First-principles data

## ordered PtSn0.5Si0.5 (space group P2_1/m, No. 11)
DFT-LDA results
remark: doubtful: it includes the strain energy of another functional's geometry
energy of formation: -0.56 eV/atom

## Ag4SrCS (space group P-6m2)
MACE-MPA-0 (machine-learned potential) results
remark: without LO-TO splitting
top optical phonon: 385 cm-1

## VCoNiSi3 (space group R3m, No. 160), uniaxial [1-100] strain of +1.5%
r²SCAN results
onset of strong absorption (10 per μm): 1.221 eV
reflectance at 589 nm: 50.64 %
refractive index at 589 nm: 4.703
extinction coefficient at 589 nm: 2.364
refractive index at 193 nm: 1.785
extinction coefficient at 193 nm: 2.589

## VMo5N3 (space group P3m1, No. 156)
PET-OMAD-S (machine-learned potential) results
energy of formation: -0.55 eV/atom

## GaAl2P3 (space group P3m1, No. 156), uniaxial [0001] strain of -1.6%
r²SCAN results
lowest optical phonon at the zone centre (negative if imaginary): 87.86 cm⁻¹

## C10H10O2S2 (space group C2/c, No. 15), (010) biaxial strain, ε = -1.5%
DD-r2SCANH results
computed smallest direct gap: 6.398 eV

## CsInBiH (space group P3m1, No. 156), (0001) biaxial strain, ε = +1%
HSE results
volume: 34.2 Å³/atom

## Ti5Au7 (space group C2/m, No. 12)
r²SCAN results
computed band gap: 0.00 eV

## Fe2AlSe2 (space group I4/mmm)
GGA-PBEsol results
volume: 17.1 Å³/atom

## BaAu2SiS3Se (space group C2, No. 5), C2 ordering, 50% unlike pairs
DFT-LDA results
remark: doubtful: it includes the strain energy of another functional's geometry
energy of formation: -0.85 eV/atom

## Sc3Y2Al2N7 (space group R3m, No. 160)
vdW-DF2 results
remark: doubtful: it includes the strain energy of another functional's geometry
energy of formation: -1.59 eV/atom

## TaRhCoZn (space group F-43m, No. 216), (110) biaxial strain, ε = +3.6%
GGA-PBEsol results
net moment: 0.00 μB/atom

## NiAg2Cu5 (space group Pmmm, No. 47)
PET-OMat-S (machine-learned potential) results
energy of formation: 0.11 eV/atom

## Zr2ReTe6 (space group C2/m, No. 12)
rev-vdW-DF2 results
volume: 27.8 Å³/atom

## Fe2Pd5 (space group Immm, No. 71)
EAM (force field) results
volume: 13.9 Å³/atom

## TaVNi6 (space group Pmm2, No. 25), (010) biaxial strain, ε = +1.2%
SOGGA results
volume: 11.4 Å³/atom

## KCO2H (space group Cmcm, No. 63)
r²SCAN results
energy of formation: -1.40 eV/atom
lab value: formation enthalpy -679.7 kJ/mol (298.15 K, critically evaluated thermochemical data)

## CrCo5 (space group P4/mmm, No. 123)
DFT-LDA results
density of states within about 0.2 eV of the Fermi level: 1.450 states/eV per atom
spin polarisation near the Fermi level: -24.04 %
largest spin moment on one atom: 1.503 μB

## full-Heusler Co2FeSi
PET-OMat-S (machine-learned potential) results
bulk modulus: 185 GPa

## Sc4Pd2AgIn (space group R-3m, No. 166), (11-20) biaxial strain, ε = +1%
PET-OMat-S (machine-learned potential) results
volume: 20.0 Å³/atom

## LaTlS2 (space group R-3m)
DSH results
computed band gap: 2.92 eV

## CrCdO6I (space group P312, No. 149)
GGA-PBEsol results
net moment: 0.32 μB/atom

## AlB2 (space group P6/mmm, No. 191), uniaxial [1-100] strain of +2%
GW (G0W0 from PBEsol) results
computed band gap: 0.00 eV

## CoAu6Al (space group P4/mmm, No. 123)
r²SCAN results
remark: not the ground state
volume: 16.5 Å³/atom